C15 ScIr2 (Fd-3m); DFT (r2SCAN); mean atomic volume 16.6 Å³/atom [measured: volume = 16.53 Å³/atom (diffraction)]
ordered W0.5Mo0.5N (P-3m1); SevenNet-l3i5 (machine-learned potential); mean atomic volume 10.3 Å³/atom
ordered Ga1.5Al0.5O3 (R-3); GFN1-xTB (tight binding); mean atomic volume 10.3 Å³/atom
SmB5P (P4mm); MACE-MPA-0 (machine-learned potential); mean atomic volume 11.9 Å³/atom
Ca3ZnO4 (Pm-3m); SevenNet-0 (machine-learned potential); mean atomic volume 13.1 Å³/atom
HfLu (P-6m2); DFT (PBEsol); mean atomic volume 23.9 Å³/atom
SnSSe (C2/m), uniaxially strained by -1.5% along [010]; PET-OMat-S+D3(BJ) (machine-learned potential); mean atomic volume 24.1 Å³/atom
AgInAsCl (P3m1), (0001) biaxial strain, ε = -1%; DFT (PBEsol); mean atomic volume 27.0 Å³/atom
W3Ag (P2/m), at a pressure of 5 GPa; EAM (force field); mean atomic volume 16.4 Å³/atom
Fe2MnNi (P3m1); DFT (PBE); mean atomic volume 10.7 Å³/atom
In2GaSbAs2 (Imm2); DFT (PBE); mean atomic volume 29.7 Å³/atom
Sr (Im-3m); rSCAN; mean atomic volume 55.9 Å³/atom [measured: Sr (Fm-3m): volume = 56.32 Å³/atom (diffraction)]
CsCl-type NiAl; DFT (r2SCAN); mean atomic volume 11.7 Å³/atom [measured: volume = 11.96 Å³/atom (diffraction)]
Zr2MoN3 (P-3m1), -1% biaxial strain in the (0001) plane; DFT (PBEsol); mean atomic volume 11.0 Å³/atom
Ti3Al5 (Pmmm), (001) biaxial strain, ε = +3%; DFT (PBE); mean atomic volume 16.6 Å³/atom
SnAsF (F-43m), at a pressure of 3 GPa; PET-OMat-S (machine-learned potential); mean atomic volume 19.3 Å³/atom
Si (Ia-3), at 4.5 GPa; SCC-DFTB (tight binding); mean atomic volume 17.8 Å³/atom [measured: Si (Ia-3) at ambient pressure: volume = 18.26 Å³/atom (diffraction)]
Fe3C (Pnma); MACE-MPA-0 (machine-learned potential); mean atomic volume 9.5 Å³/atom [measured: volume = 9.68 Å³/atom (160 K, diffraction)]
AlTaO4 (C2/m), (001) biaxial strain, ε = -0.75%; PET-MAD-S 1.6+D3(BJ) (machine-learned potential); mean atomic volume 11.5 Å³/atom [measured: unstrained AlTaO4 (C2/m): volume = 11.73 Å³/atom (diffraction)]
NbMoCu6 (P-6m2), at a pressure of 4 GPa; DFT (r2SCAN); mean atomic volume 12.7 Å³/atom
wurtzite Si0.5Ge0.5; MACE-MPA-0 (machine-learned potential); mean atomic volume 21.9 Å³/atom
Ba2NF (P-3m1), (0001) biaxial strain, ε = +3%; DFT (PBE); mean atomic volume 24.3 Å³/atom
CaTiO2S (P3m1); MACE-MPA-0 (machine-learned potential); mean atomic volume 14.2 Å³/atom
Na2Mn2O3 (P43212); PBE+U; mean atomic volume 14.2 Å³/atom [measured: volume = 13.95 Å³/atom (293 K, diffraction)]